Calculated properties

| formula | space group | case | method | atomic volume [A^3/atom] | experiment |
|---|---|---|---|---|---|
| CsRbSr2Bi2 | P4mm, no. 99 | - | LC-ωPBE | 48.0 | - |
| V10InGa | C2/m, no. 12 | - | r2SCAN | 14.0 | - |
| Pd2AgCu3 | P4/mmm, no. 123 | - | HISS | 13.9 | - |
| SiO2 | C2, no. 5 | - | non-SCC DFTB (tight binding) | 16.2 | SiO2 (P3221): volume = 13.03 Å³/atom (diffraction) |
| Cs2V2TeSSe4 | P1 | - | HSE06 | 32.9 | - |
| HfTiMnCo | P4mm | - | r2SCAN | 14.1 | - |
| HfSi5C4Ge2 | P3m1, no. 156 | - | HSE12s | 14.0 | - |
| V3Cr7W2 | Immm, no. 71 | - | SevenNet-0 (machine-learned potential) | 12.8 | - |
| TiAgF6 | P-1, no. 2 | - | vdW-DF | 14.6 | volume = 14.10 Å³/atom (diffraction) |
| RbHS | Cmcm, no. 63 | - | r2SCAN | 26.0 | - |
| LaGaAl | C2/m, no. 12 | - | r2SCAN | 23.4 | - |
| Pd3Au | I4/mmm, no. 139 | -1.5% biaxial strain parallel to (100) | PBEsol | 15.0 | - |
| Hf3As4 | I-43d, no. 220 | - | MS1 | 18.6 | - |
| ZnIn2Se4 | P-42m, no. 111 | - | optB88-vdW+U | 27.6 | ZnIn2Se4 (I-4): volume = 26.60 Å³/atom (diffraction) |
| RuPtCuAl | Pmmm, no. 47 | - | OFR2 | 13.2 | - |
| AgRhSnS4 | Imma, no. 74 | - | PBEsol | 19.8 | - |
| TaPtGe | P21/m, no. 11 | - | BEEF-vdW | 16.7 | - |
| HfPtNiAl | F-43m, no. 216 | - | MS-PBEl | 15.2 | - |
| Ga3AlNAs3 | Pm, no. 6 | +1% biaxial strain parallel to (001) | optB86b-vdW | 19.8 | - |
| CaSnS2 | P4/mmm, no. 123 | - | HSE06 | 23.9 | - |
| Mg2Cd2SeS3 | Pmm2 | - | r2SCAN | 19.7 | - |
| NbN | I41md, no. 109 | +1.2% biaxial strain parallel to (001) | PBEsol | 10.8 | unstrained NbN (Fm-3m): volume = 10.47 Å³/atom (diffraction) |
| fluorite-type LuH2 | Fm-3m, no. 225 | - | WC | 10.2 | volume = 10.62 Å³/atom (diffraction) |
| Mg3ZnTe4 | P-43m, no. 215 | - | r2SCAN | 32.4 | - |
| As5P3 | P3m1 | - | rVV10 | 24.2 | - |
| Al3BP4 | Amm2 | - | PBEsol | 18.1 | - |
| LiGaSSe | I212121, no. 24 | - | SevenNet-0 (machine-learned potential) | 22.3 | - |
| RbTlCuAuI4 | C2, no. 5 | - | HSE12s | 42.2 | - |
| La2O2Te | P-3m1, no. 164 | - | r2SCAN | 22.7 | La2O2Te (I4/mmm): volume = 22.13 Å³/atom (diffraction) |
| Nb4Mo | I4/m | -1% biaxial strain in the (001) plane | PET-OMAD-S (machine-learned potential) | 16.9 | - |
| Ru2CoAl4 | R-3m, no. 166 | - | PBEsol | 14.0 | - |
| Si | Ia-3 | - | MS0 | 18.2 | volume = 18.26 Å³/atom (diffraction) |